* Pb2 S1 Se1 Sn2 Te2 (space group No. 166), 4 + 4 superlattice: GGA-PBEsol cell volume per atom 28.9 Å³ per atom
* NaCl-type InAs: HSE calculated electronic band gap 0.00 eV; vs experiment: InAs (zinc blende, F-43m): band gap 0.36 eV
* Au1 Cd2 In2 Rh1 (space group No. 123), 2 + 2 superlattice: PET-MAD-S 1.6 (machine-learned potential) heat of formation -0.24 eV per atom
* Pb3 Se4 Sn1 (space group No. 12): GFN1-xTB (tight binding) cell volume per atom 25.0 Å³ per atom
* Al3 Cu1 Pt1 (space group No. 13), 2 + 2 superlattice: GGA-PBEsol (remark: doubtful: the k-mesh, or the interpolation on it, may be too coarse) density of electronic states g(E) within roughly 0.4 eV on either side of the Fermi level 0.188 states/eV per atom
* Ag2 As1 Bi1 Sr2 (space group No. 156): GGA-PBEsol cell volume per atom 26.6 Å³ per atom
* Pt2 Si4 Ti1 Zr1 (space group No. 12), 2 + 2 superlattice: HSE heat of formation -0.83 eV per atom
* C1 N1 Ti4 (space group No. 119), 1 + 1 superlattice: r²SCAN calculated density 4.630 g/cm^3, average nearest-neighbor distance ⟨d<sub>NN</sub>⟩ 2.078 angstrom, unit-cell edge length a 4.185 angstrom, unit-cell parameter c 8.910 angstrom, N–neighbour distance averaged over the 6 closest atoms 2.088 angstrom, C–neighbour distance averaged over the 6 closest atoms 2.095 angstrom
* Pb1 S1 Se1 (space group No. 18), 2 + 2 superlattice: HSE calculated density 5.833 g/cm^3, average nearest-neighbor distance ⟨d<sub>NN</sub>⟩ 2.477 angstrom, unit-cell edge length a 5.563 angstrom, lattice parameter b 7.160 angstrom, unit-cell parameter c 9.098 angstrom, avg. NN distance (Se) 2.347 angstrom
* Rh3 Sb1 (space group No. 221): PBEsol+DMFT largest long-lived d-shell local moment in the paramagnetic state 0.065 Bohr magnetons, largest equal-time local magnetic moment of any d shell 1.226 Bohr magnetons, quasiparticle mass enhancement 1/Z 1.162
* Co1 Ga1 Mn1 Mo1 (space group No. 216): MACE-MPA-0 (machine-learned potential) polycrystalline Poisson's ratio ν (Hill average) 0.347, longitudinal sound velocity v<sub>l</sub> (polycrystalline) 5.451 km/s, polycrystalline transverse sound velocity 2.636 km/s, Debye temperature from elastic wave velocities 376.8 K
* Pb1 Te1 (space group No. 194): PET-MAD-S 1.6 (machine-learned potential) cell volume per atom 35.5 Å³ per atom; vs experiment: Pb1 Te1 (Fm-3m): volume 29.18 Å³/atom (diffraction)
* ZrSnO4 (space group Cmmm), 1 + 1 superlattice: GGA-PBEsol m<sub>e</sub>* 0.36 m_e
* MoWPt4Pd4 (space group P21/m), 2 + 2 superlattice: GGA-PBEsol cell volume per atom 14.7 Å³ per atom
* Ce1 O4 Sn1 (space group No. 129), 2 + 2 superlattice: GGA-PBEsol cell volume per atom 12.1 Å³ per atom
* Mo1 Se2 Te2 V1 (space group No. 156): MVS net spin moment 0.17 μB per atom
* Sr3Pb3Sn2O2 (space group R-3m), 1 + 1 superlattice: SevenNet-0 (machine-learned potential) cell volume per atom 27.1 Å³ per atom
* Ag5 Pd5 Sn2 (space group No. 51), 2 + 2 superlattice: GGA-PBEsol density of electronic states g(E) within roughly 0.4 eV on either side of the Fermi level 0.384 states/eV per atom
* Ga1 Ge1 Sc2 Ti2 (space group No. 99), 1 + 1 superlattice: WC net spin moment 0.00 μB per atom
* cubic RuTe<sub>2</sub>: GGA-PBEsol cell volume per atom 21.6 Å³ per atom; vs experiment: volume 21.75 Å³/atom (diffraction)
* Mo1 O3 (space group No. 173): r²SCAN heat of formation -2.07 eV per atom; vs experiment: Mo1 O3 (phase not stated): formation enthalpy -745.6 kJ/mol, or -1.9319 eV/atom (298 K, nonstoichiometric compound)
* Ag1 Cs1 Cu1 Rb1 Te2 (space group No. 187), 2 + 2 superlattice: TASK directional harmonic mean hole mass ⟨1/m<sub>h</sub>*⟩⁻¹ 0.248 m_e
* Fe3 Si1 (space group No. 223): r²SCAN density of electronic states g(E) within roughly 0.4 eV on either side of the Fermi level 0.466 states/eV per atom, DOS spin polarization near E<sub>F</sub> -21.41 %, maximum site-projected spin moment 2.692 Bohr magnetons; vs experiment: Fe3 Si1 (Fm-3m): ordered moment 2.4 μB (for Fe)
* Ag1 Li1 Mg1 Y1 (space group No. 216), 1 + 1 superlattice: PET-OMAD-S (machine-learned potential) incompressibility 43 GPa